DFT results

Calculations on BiIn16As15 [I-43m, cubic] with r²SCAN+rVV10 yield an α_V/3 at 300 K (r2SCAN, full QHA) of 5.2 ppm/K and a proportion of the positive part of the thermal expansion coefficient α at 300 K cancelled by phonons with Grüneisen parameter γ < 0, from the r2SCAN functional of 28 %. Calculations on Mg5HgO6 [C2/m] with r2SCAN meta-GGA yield a crystallographic density D_x of 5.66 g/cm^3, a formation energy ΔE_cp relative to the most competing phases of 123 meV atom⁻¹ and a cohesive energy E_c of 4.60 eV/atom. With r2SCAN meta-GGA, we obtain for a (112)-oriented Co2NbB4 surface [Immm, orthorhombic] (remark: on (112), with the saddle 0.07 eV below the gas) a r2SCAN H2O(g) dissociative chemisorption barrier of 0.00 eV. Calculations on Pr2Ni2Hg [Cmmm] with r2SCAN meta-GGA yield a bulk modulus B of 72 GPa. With HSE06 hybrid DFT, we obtain for Ru2Y3La2 [C2/c, monoclinic] a calculated E_gap of 0.00 eV. With r2SCAN meta-GGA, we obtain for a (11-2)-oriented K2Si2O5 surface [C2/c, monoclinic] (remark: perhaps lowered by a distortion) a surface energy of 0.79 J/m^2. With r2SCAN meta-GGA, we obtain for Al8Mn4Ce [I4/mmm, tetragonal] a net magnetic moment μ of 0.00 Bohr magnetons per atom. Experimentally, CuYBaTe3 (Cmcm) has a volume of 30.44 Å³/atom (diffraction). Calculations on CuYBaTe3 [Cmcm, orthorhombic] with r2SCAN meta-GGA yield a mean atomic volume of 31.5 Å^3/atom. Calculations on monoclinic Al13Co4 [C2/m, monoclinic] with r²SCAN, from the Fermi surface yield an average plasma frequency of 2.24 eV. With r²SCAN+rVV10, we obtain for RuSi4P4 [P1, triclinic] a mean atomic volume of 16.7 Å^3/atom. With r2SCAN meta-GGA, we obtain for Al48ZrGe11O96 [C2/m] a mean atomic volume of 10.0 Å^3/atom. With r²SCAN+rVV10, we obtain for NbRhO4 [I4_1md, tetragonal] a mean atomic volume of 11.1 Å^3/atom. With r2SCAN meta-GGA, we obtain for the neutral v_V defect in V2Mg3O8 [Cmce, orthorhombic] (vanadium-rich environment) an E_f of 13.15 eV. With r2SCAN meta-GGA, we obtain for Ti4AgC3 [P63/mmc] a crystallographic density D_x of 5.71 g/cm^3, a formation energy ΔE_cp relative to the most competing phases of 47 meV atom⁻¹, a cohesive energy E_c of 6.34 eV/atom and a Fermi-level density of states of 0.44 per eV per atom. Calculations on the In_Si defect in SnBe2SiAs4 [I-4, tetragonal] with the study of a defect (r²SCAN, against HSE06's band edges) yield a formation energy of the defect with the Fermi level at mid-gap, under growth conditions that favour it of 0.10 eV and a ΔH_f of the defect at E_F = E_VBM + E_g/2 on its energetically preferred site, in its most favorable growth limit of 0.10 eV. Calculations on GaB15Se16 [Cm, monoclinic] with r²SCAN+D4 yield a formation energy from the elements of -0.22 eV/atom.